Simulation summary

Q: What does r2SCAN+rVV10 give for Ba5Ga2 (Ibam)?
A: The volume is 40.4 Å³ per atom.

Task: estimate the r2SCAN result for Na2ReO4 (I4/mmm).
Answer: volume 12.5 Å³ per atom

Q: What does r2SCANh give for InSiO3 (C2/c)?
A: The formation energy is -2.33 eV per atom.

Q: What does r2SCAN+rVV10 give for Ti2Tl2C (P-3m1)?
A: The density is 10.00 g/cm³, the cohesive energy is 4.88 eV/atom and the states at Fermi level is 0.534 per eV per atom.

Task: estimate the r2SCAN+rVV10 result for K2VSbS5 (P2_1/m).
Answer: shear modulus 8 GPa and Young's modulus 21 GPa

Q: What does r2SCAN+U give for rhodium vanadate (RhVO4) (Cmcm)?
A: The bulk modulus is 107 GPa.

As measured, VB (Cmcm) has a volume of 9.43 Å³/atom (diffraction).
Task: estimate the r2SCAN result for VB (Pnma) (no spin).
Answer: volume 9.0 Å³ per atom

Q: What does r2SCAN give for CsK2Bi2ScO6 (P-3)?
A: The bulk modulus is 39 GPa.